Computed values

Calculations on MgZrBi₂ (#166) (uniaxial ε_[0001] = +1%, ε⊥ = 0) with PBEsol yield a computed band-gap energy of 0.00 eV. With PBEsol, we obtain for Ba₃Au₂ (#148) a computed band-gap energy of 0.00 eV. With r2SCAN, we obtain for In₄NPAs₂ (#6) (ε_[010] = +2.4%, uniaxial) a computed band-gap energy of 0.00 eV. With r2SCAN, we obtain for Co₂Si (#58) (keeping the Pd₂Si lattice) a computed band-gap energy of 0.00 eV. Measurements on unstrained Co2Si (Pnma) find a band gap of 0 eV (metallic, no gap). Calculations on CuHfF6 (P-1) (+4.5% shear strain between [100] and [010]) with PBE+U yield a computed band-gap energy of 0.00 eV. Calculations on ZrWAg₂S₄ (#156) with r2SCAN+rVV10 yield a computed band-gap energy of 0.00 eV. Calculations on LaLuY₂O₆ (#6) (ε_[010] = -3%, uniaxial) with HSE06 yield a computed band-gap energy of 5.33 eV. With HSEsol, we obtain for Pb₃Zr₂TiO₉ (#6) (+1% isotropic strain within the (001) plane) a computed band-gap energy of 3.74 eV. Calculations on cubic BAs (#216) with GFN1-xTB (tight binding) yield a computed band-gap energy of 1.25 eV. Experimentally, BAs (F-43m) has a band gap of 1.82 eV (cubic (zinc blende), single crystal, 300 K, UV-visible absorption). Calculations on HfSnO₄ (#115) with GW (G0W0 from PBE) yield a computed band-gap energy of 3.14 eV. With HSE06, we obtain for tetragonal TlSe a computed band-gap energy of 0.74 eV. Experimentally, it has a band gap of 0.74 eV (298 K). Calculations on cubic perovskite SrSnO₃ with WC yield a computed band-gap energy of 1.34 eV. Experiment gives SrSnO3 (Pnma) a band gap of 4.0 eV (approximate value). With r2SCAN, we obtain for vacancy-ordered double perovskite Cs₂PdCl₆ (keeping the Cs₂PdBr₆ lattice) a computed band-gap energy of 1.78 eV. With revTPSS, we obtain for Au₃Ga₃Bi₂ (#25) a computed band-gap energy of 0.00 eV. With PBE0@PBE, we obtain for GeSiO₄ (#9) (+1.6% isotropic strain within the (001) plane) a computed band-gap energy of 6.76 eV. With LDA (VWN), we obtain for WNbCN (#160) a computed band-gap energy of 0.00 eV. With r2SCAN+rVV10, we obtain for MoSeTe (P3m1) (+3% shear strain between [11-20] and [0001]) a computed band-gap energy of 0.22 eV. Calculations on SnAs (#225) (keeping the SnSb lattice) with LDA yield a computed band-gap energy of 0.00 eV. Calculations on TiWGe (#189) (+1% isotropic strain within the (11-20) plane) with r2SCAN yield a computed band-gap energy of 0.00 eV. With PBE0, we obtain for wurtzite GaN (#186) a computed band-gap energy of 3.95 eV. As measured, it has a band gap of 3.4 eV (bulk). Calculations on MgCdTe₂ (#156) with HSE06@PBE yield a computed band-gap energy of 2.11 eV. Calculations on Hf₂ZrSnO₈ (#111) with mBJ yield a computed band-gap energy of 5.21 eV. With r2SCAN0, we obtain for AgScBi2O7 (I-4m2) (at 2.5 GPa) (remark: doubtful: the run may have ended in a false, metastable or unconverged electronic or spin state) a computed band-gap energy of 0.00 eV. With HSE06, we obtain for YScN₂ (#123) (ε_[100] = -4.5%, uniaxial) (remark: doubtful: the step to a band edge, which was taken from another method's bands, may not hold here) a computed band-gap energy of 0.68 eV. With HSE06@PBE, we obtain for Cd₄SeTe₃ (#25) a computed band-gap energy of 1.27 eV. With r2SCAN, we obtain for SbScAl₂O₆ (#146) a computed band-gap energy of 3.06 eV. Calculations on Pb₂MgIrO₆ (#225) with PBE yield a computed band-gap energy of 0.00 eV. Calculations on wurtzite AlAs (P63mc) (+4.5% shear strain between [0001] and [11-20]) with HSE06@PBE yield a computed band-gap energy of 2.23 eV. As measured, unstrained AlAs (F-43m) has a band gap of 2.17 eV (indirect, approximate). Calculations on an ultrathin sheet of Bi₂S₃ with HSE06 yield a computed band-gap energy of 1.74 eV. Calculations on tetragonal CaWO₄ with GW (G0W0 from PBE) yield a computed band-gap energy of 5.99 eV. With PBEsol, we obtain for SnO₂ (#14) (keeping the ZrO₂ lattice) a computed band-gap energy of 0.59 eV. Experimentally, SnO2 (P42/mnm) has a band gap of 3.7 eV (n-type). Calculations on NaBiO2 (C2/c) with HSE06@PBE yield a computed band-gap energy of 1.97 eV.